formula & symmetry & system & functional & remark & cell volume per atom [Å³/atom] & experimental value \\
\hline
V2FePd5 & P-4m2 & - & DFT-PBEsol & doubtful & 13.7 & - \\
monoclinic In2 Ni3 Te2 & C2/m & +1.5% biaxial strain in the (100) plane & DFT-r2SCAN & - & 19.7 & - \\
tetragonal Al1 Mo4 Ti5 & P4/mmm & - & PET-OMAD-S (machine-learned potential) & - & 15.5 & - \\
Cd2Hg8Se3STe6 & Pm & - & DFT-PBEsol & - & 31.9 & - \\
trigonal Ba3 Nb2 O9 Ti1 & P-3m1 & at 10 GPa & DFT-PBEsol & - & 12.5 & - \\
orthorhombic Ag3 Cu2 Sn1 & Cmmm & - & PET-OMAD-S (machine-learned potential) & doubtful: it relaxed to a cell whose proportions differ from the given one's by over 8% & 15.8 & - \\
Hg8SeTe7 & Pmm2 & - & Stillinger-Weber (force field) & - & 33.0 & - \\
cubic Cd3 S4 Zn1 & P-43m & - & SCAN & - & 23.5 & - \\
Fe6GaGe & P-6m2 & -2% biaxial strain in the (0001) plane & PET-OMat-S (machine-learned potential) & - & 11.7 & - \\
AgAu3O4 & P-1 & P-1 order with 57% unlike pairs & SevenNet-0 (machine-learned potential) & - & 16.3 & - \\
HfTaSe3Te & P3m1 & - & rVV10 & - & 25.5 & - \\
tetragonal Ru3 V2 Y1 & P4/mmm & at 12 GPa & MACE-MPA-0 (machine-learned potential) & - & 14.9 & - \\
CdSnAsSb & Cc & - & optPBE-vdW & - & 33.1 & - \\
cubic CS2 (carbon bisulfide) & Pa-3 & - & r2SCAN+rVV10 & - & 14.8 & - \\
L12 Fe3Ga & Pm-3m & - & OFR2 & - & 11.7 & volume 12.45 Å³/atom (diffraction) \\
rhombohedral Ge1 Sb2 Se2 Te2 & R-3m & - & rSCAN & - & 27.0 & - \\